Calculated properties

[r²SCAN+D4] trigonal tellurium [P3₁21], biaxial ε∥ = +1%, (0001) plane: volume = 35.1 Å3/atom; vs experiment: unstrained Te (P3121): volume = 34.00 Å³/atom (diffraction)
[PBE+D3(BJ)] enargite Cu₃AsS₄, (001) biaxial strain, ε∥ = +1.5%, ε⊥ = 0: strain energy per atom = 4.515 meV per atom, direction-averaged in-plane stress σip (positive for tension) = 2.603 GPa
[DFT (PBEsol)] cubic CsBiO₃ [Pm3̄m], -2.4% [001] uniaxial strain, lateral dimensions fixed (remark: doubtful): N(E) within ~0.2 eV of EF = 0.580 states/eV per atom
[DFT (PBE)] tetragonal Ba₃HfSn₂O₉ [P4/mmm], biaxial ε∥ = -2%, (001) plane: calculated Eg = 1.44 eV
[DFT (PBE)] ferroelectric caesium dihydrogen phosphate: length of lattice vector a = 4.953 Å, b-axis length = 6.474 Å, lattice constant c = 8.031 Å, D_calc = 3.078 g/cm^3, average nearest-neighbor distance = 1.476 Å, lattice parameter β (conventional cell) = 105.6 °; vs experiment: a = 7.899, b = 6.294, c = 4.898 Å (100 K, on the paper's own axes); CsH2PO4 (monoclinic, P21/m): density = 3.2 g/cm³
[EAM (force field)] TiW [Cmmm], +1.2% shear strain between [010] and [100]: min. optical phonon freq. at Γ (imag. as negative) = 99.44 cm⁻¹
[rSCAN] trigonal Li₂CuClBr₂ [P3m1] (remark: doubtful: it includes the strain energy of another functional's geometry): formation energy per atom = -1.35 eV per atom
[PET-OMat-S (machine-learned potential)] tetragonal ordered ZnS₀.₅Te₀.₅ [P4̄m2]: volume = 24.7 Å3/atom
[HSE06@PBE] trigonal Y₂Ge₂Te₅ [P3m1], 43% unlike-species pairs, P3m1 ordering: calculated Eg = 0.53 eV
[r²SCAN+rVV10] NbW2MoSe8 [Pmm2] (remark: doubtful: the average over energy may be far from the value at the Fermi level itself, and can even change the other way): N(E) within ~0.4 eV of EF = 0.247 states/eV per atom
[r²SCAN+rVV10] orthorhombic Sc₂PbZrO₆ [Pmn2₁], +4.5% uniaxial strain parallel to [100] (remark: doubtful): conduction-band effective mass = 2.48 m_e
[PBE+D3(BJ)] hexagonal MoReP₂Cl₂ [P6̄m2], under 2 GPa pressure: volume = 16.0 Å3/atom